DFT results

GaAlP2 (Pmn21) was studied in MACE-MPA-0+D3(BJ) (machine-learned potential), where its B0 equals 92 GPa.

Within r2SCAN, LiMgBi (P4/nmm, No. 129) is found to have a B0 of 37 GPa.

Within MACE-MPA-0+D3(BJ) (machine-learned potential), ordered Ta0.5Nb0.5P (Imm2, No. 44) (uniaxial strain ∥ [010]: +3%) is found to have an E(ε) − E(0) of 13.31 meV per atom and a uniaxial stress σ (positive in tension) of 9.239 GPa.

Within PBEsol, CuAuZn2Ge2 (R3m, No. 160) is found to have a mean atomic volume of 17.0 Å³ per atom.

Within PBE+D3(BJ), ordered WS1.25Se0.75 (Cm, No. 8) is found to have a cell length a of 25.38 Å, a unit-cell edge length b of 3.200 Å, a c of 5.540 Å, a density of 8.565 g/cm3, an average nearest-neighbor distance ⟨dNN⟩ of 2.439 Å and an interaxial angle β in the conventional cell of 102.6 deg.

Within PBEsol, an ultrathin sheet of WSSe is found to have a directionally averaged hole effective mass (harmonic mean) of 0.426 m_0.

Within PET-OMat-S (machine-learned potential), In2Sb2S3Te3 (Cm) (remark: without LO-TO splitting) is found to have a highest optical phonon frequency at Γ of 251 cm-1.

Within PBE, Al4C2Ge (R3m) (at 8 GPa) is found to have a mean atomic volume of 13.6 Å³ per atom.

Within MACE-MPA-0 (machine-learned potential), an ultrathin sheet of VTeSe (keeping the NbTeSe lattice) (remark: without LO-TO splitting) is found to have a highest optical phonon frequency at Γ of 259 cm-1.

Within PBEsol, orthorhombic bismuth trifluoride is found to have a mean atomic volume of 13.3 Å³ per atom. In the lab, BiF3 (Fm-3m) shows a volume of 12.10 Å³/atom (295 K, diffraction).

Within PBE, HfZr2TiN4 (Pmm2, No. 25) is found to have a mean atomic volume of 11.5 Å³ per atom.

B3P2As (Cmc2_1, No. 36) was studied in GFN1-xTB (tight binding), where its mean atomic volume equals 12.3 Å³ per atom.

Within GW (G₀W₀@LDA), TiNF (F-43m) is found to have a calculated minimum direct energy gap of 3.409 eV.

tetragonal SrHfO3 (I4/mcm) (+1.5% biaxial strain in the (001) plane) was studied in PBE (remark: doubtful), where its E(ε) − E(0) equals 5.324 meV per atom.

HfSiC2 (P63mc) (at 7.5 GPa) was studied in HSE06@PBE, where its calculated band-gap energy equals 1.72 eV.

Co2Ni2GeSi3 (Pm, No. 6) (+1.5% biaxial strain parallel to (001)) was studied in SevenNet-0 (machine-learned potential), where its E(ε) − E(0) equals 3.277 meV per atom and its average in-plane stress (σxx + σyy)/2 (tensile > 0) equals 2.798 GPa.